First-principles data

crystal	space group	expt.	functional	anisotropic Eliashberg T_c (r2SCAN) [K]
CaPtSi3	I4mm, tetragonal	superconducting temperature 2.3 K (from the heat capacity's onset, on a polycrystal with impurity phases)	anisotropic Eliashberg theory in r2SCAN	1.8
Cu2TiZn	Fm-3m, cubic	-	anisotropic Eliashberg theory in r2SCAN	0.0
RhSi2Tc2	I4/mmm, tetragonal	-	anisotropic Eliashberg theory in r2SCAN	8.0
Be5Rh	F-43m, cubic	-	anisotropic Eliashberg theory in r2SCAN	1.9
Th2Ag	I4/mcm	superconducting temperature 2.26 K	anisotropic Eliashberg theory in r2SCAN	3.9
AlB6Mg2	P6/mmm, hexagonal	-	anisotropic Eliashberg theory in r2SCAN	5.9
BeCaSi	P-6m2, hexagonal	-	anisotropic Eliashberg theory in r2SCAN	1.5
Au4HgNa	F-43m, cubic	-	anisotropic Eliashberg theory in r2SCAN	0.4
LuYRh2	P4/mmm	-	anisotropic Eliashberg theory in r2SCAN	0.0
AsNbSi	P4/nmm, tetragonal	superconducting temperature 8.2 K (PbFCl type)	anisotropic Eliashberg theory in r2SCAN	0.0
YAu2	I4/mmm	-	anisotropic Eliashberg theory in r2SCAN	0.0
Ir3SeTe5	P31m, trigonal	-	anisotropic Eliashberg theory in r2SCAN	6.6
BaSn3	P63/mmc, hexagonal	-	anisotropic Eliashberg theory in r2SCAN	2.8
CaRh4Sr	F-43m, cubic	-	anisotropic Eliashberg theory in r2SCAN	17.5
C2NbTa	R-3m, rhombohedral	-	anisotropic Eliashberg theory in r2SCAN	12.9
Ga2La	P6/mmm, hexagonal	-	anisotropic Eliashberg theory in r2SCAN	2.6